Calculated properties

Within DFT (r2SCAN), Pb2HfZrO6 (P4/mmm) (P = 16 GPa) is found to have a theoretical Eg^dir of 2.925 eV.
As measured, unstrained SiC (24-layer polytype, R3m) has a volume of 10.37 Å³/atom (diffraction). 4H-silicon carbide (P6_3mc) ((10-10) plane strained biaxially by -0.5%) was studied in MACE-MPA-0 (machine-learned potential), where its cell volume per atom equals 10.5 A^3/atom.
Within PET-MAD-S 1.6 (machine-learned potential), Cs2PtC2 (P-3m1) is found to have a ΔHf of -0.20 eV atom⁻¹.
Within DFT (PBE), Cd2Hg2S2TeSe (Pm) is found to have a unit cell dimension a of 7.588 angstrom, a length of lattice vector b of 4.382 angstrom, a c-axis lattice parameter of 7.612 angstrom, a crystal density of 6.237 g/cc, an average distance from each atom to its closest neighbor of 2.641 angstrom and an angle between the a and c axes of the conventional cell of 109.4 degrees.
Within PET-OMAD-S (machine-learned potential), Sn3Si5C4Ge4 (P3m1) (P = 10 GPa) is found to have a cell volume per atom of 16.0 A^3/atom.
Within DFT (r2SCAN), In2O2Te (I4/mmm) is found to have a crystal density of 7.285 g/cc, an average distance from each atom to its closest neighbor of 2.422 angstrom, a unit cell dimension a of 3.863 angstrom, a c-axis lattice parameter of 11.89 angstrom and an average nearest-neighbor distance at the 4-coordinate In site of 2.189 angstrom.
NaCl-type hafnium carbide ((001) plane strained biaxially by +1%) was studied in DFT (PBE) (remark: without LO-TO splitting), where its highest phonon wavenumber at q = 0 (without LO–TO splitting) equals 438 cm-1.
PZT 50/50 (Pb2ZrTiO6) (P4/mmm) was studied in DFT (PBEsol), where its ΔHf equals -2.41 eV atom⁻¹.
When ZnS (F-43m) is measured, the highest zone-centre phonon is 278 cm⁻¹ (at 16 K, by Raman scattering). Within DFT (PBE), wurtzite ZnS (P63mc) (remark: without LO-TO splitting) is found to have a highest phonon wavenumber at q = 0 (without LO–TO splitting) of 321 cm-1.
ZrVN2 (P-6m2) was studied in MACE-MPA-0 (machine-learned potential), where its c44 equals 93.66 GPa, its polycrystalline Poisson's ratio ν (Hill average) equals 0.270, its longitudinal wave speed cL in a polycrystal equals 7.369 km s⁻¹, its transverse elastic wave velocity in the polycrystal equals 4.134 km s⁻¹ and its Debye temperature from elastic wave velocities equals 628.3 K.
HfZr2SiO8 (P-4m2) was studied in PET-OMat-S (machine-learned potential) (remark: without LO-TO splitting), where its highest phonon wavenumber at q = 0 (without LO–TO splitting) equals 710 cm-1.
Mg2SnGeO6 (R3) (strained +6.75% in shear between [1-100] and [0001]) was studied in PBEsol+D3(BJ), where its theoretical Eg^dir equals 3.407 eV.
As measured, unstrained LiCoO2 (alpha-NaFeO2 type, R-3m) has a = 2.816, c = 14.056 Å. As measured, unstrained LiCoO2 (layered rhombohedral, R-3m) has a density of 5.05 g/cm³. Within DFT (PBEsol), layered LiCoO2 (R-3m) (-0.5% biaxial strain in the (11-20) plane) is found to have a c-axis lattice parameter of 13.73 angstrom, a crystal density of 5.187 g/cc, an average distance from each atom to its closest neighbor of 1.944 angstrom, a min. Co–1NN distance of 1.903 angstrom, a longest Co–X distance (X = first-shell neighbor) of 1.907 angstrom and an ε⊥ (normal to the (11-20) plane) of 0.265 %.
PbSnTe2 (Pmma) ((001) plane strained biaxially by +0.5%) was studied in WC, where its theoretical bandgap equals 0.00 eV.
ordered Hf0.25Ti0.75O2 (C222) ((100) plane strained biaxially by +1.5%) was studied in DFT (PBEsol), where its longest O–X distance (X = first-shell neighbor) equals 2.108 angstrom and its ε⊥ (normal to the (100) plane) equals -1.716 %.
BeLa2Sb2Te (P-6m2) (P = 6 GPa) was studied in PET-OMAD-S (machine-learned potential), where its cell volume per atom equals 32.0 A^3/atom.
Fe2CoPtB2 (Cm) was studied in WC (remark: doubtful: it includes the strain energy of another functional's geometry), where its ΔHf equals -0.24 eV atom⁻¹.
In experiments on Se (P3221), the C33 is 83.6 GPa (at room temperature, on a single crystal), the C44 is 18.3 GPa (at room temperature, on a single crystal), the Poisson's ratio is 0.27 (trigonal, isotropic value calculated from elastic data), the longitudinal speed of sound is 3350 m/s (293 K) and the Debye temperature is 150 K (hexagonal, determined at low temperature). In experiments on Se (amorphous), the transverse speed of sound is 0.96 km/s (290 K). Within DFT (r2SCAN), trigonal selenium is found to have a c33 of 81.06 GPa, a c44 of 14.21 GPa, a polycrystalline Poisson's ratio ν (Hill average) of 0.270, a longitudinal wave speed cL in a polycrystal of 2.333 km s⁻¹, a transverse elastic wave velocity in the polycrystal of 1.309 km s⁻¹ and a Debye temperature from elastic wave velocities of 141.1 K.
In the lab, CdF2 (Fm-3m) shows a band gap of 8.0 eV (approximate value). Within RPBE, fluorite cadmium fluoride (Fm-3m) is found to have a theoretical bandgap of 2.95 eV.
Cd2PI (R3m) (-1.5% biaxial strain in the (0001) plane) was studied in PET-OMat-S+D3(BJ) (machine-learned potential), where its cell volume per atom equals 30.6 A^3/atom.
Experiment gives unstrained PtS (P42/mmc) an optical gap of 0.8 eV (300 K, direct). Within HSE06@PBE, cooperite (platinum(II) sulfide) ((001) plane strained biaxially by -1%) is found to have a theoretical bandgap of 1.51 eV.
Within SevenNet-0 (machine-learned potential), LaTiFe4Si4 (C2/m) (remark: without LO-TO splitting) is found to have a highest phonon wavenumber at q = 0 (without LO–TO splitting) of 448 cm-1.
HfZrTiN3 (C2/m) was studied in DFT (PBEsol), where its ΔHf equals -1.87 eV atom⁻¹.
Within DFT (PBE), ZrTa2W3C6 (Cm) is found to have a min. C–1NN distance of 2.098 angstrom and a longest C–X distance (X = first-shell neighbor) of 2.363 angstrom.
VNbO4 (Cmmm) (biaxially strained by +2% in the (100) plane, cell otherwise fixed) was studied in DFT (PBE), where its net magnetic moment μ equals 0.33 μ_B/atom.
PdNiSi2 (Pmm2) was studied in DFT (PBE), where its cell volume per atom equals 13.2 A^3/atom.
Ge3Sn (P3m1) was studied in PBE+D3(BJ), where its ΔHf equals 0.06 eV atom⁻¹.
Ni3Si (Pm-3m) was studied in DFT (PBEsol), where its average vF equals 1.676 10⁵ m/s, its direction-averaged Drude plasma frequency equals 1.835 eV and its direction-averaged ρλ equals 24.49 10⁻¹⁶ Ω m².
Measurements on Nd2CuO4 (I4/mmm) find an ordered moment of 1.3 μB (for Nd, 0.4 K, neutron diffraction). Within DFT (r2SCAN), Nd2CuO4 (I4/mmm) is found to have a largest atomic spin magnetic moment of 2.895 Bohr magnetons.
Within DFT-LDA, Sr2SnPbO6 (I4/m) is found to have a hole eff. mass (directional harmonic avg.) of 1.742 m0 and an E − E(Pmm2) of -92.08 meV/atom.
WNb2 (P-3m1) (biaxially strained by +1% in the (0001) plane, cell otherwise fixed) was studied in DFT (PBE) (remark: without LO-TO splitting), where its highest phonon wavenumber at q = 0 (without LO–TO splitting) equals 205 cm-1.
When ZnSnAs2 (I-42d) is measured, the transverse speed of sound is 2.49 km/s and the Debye temperature is 271 K (chalcopyrite). Within DFT (PBEsol), chalcopyrite ZnSnAs2 (I-42d) is found to have a c44 of 42.14 GPa, a polycrystalline Poisson's ratio ν (Hill average) of 0.277, a longitudinal wave speed cL in a polycrystal of 4.331 km s⁻¹, a transverse elastic wave velocity in the polycrystal of 2.405 km s⁻¹ and a Debye temperature from elastic wave velocities of 272.5 K.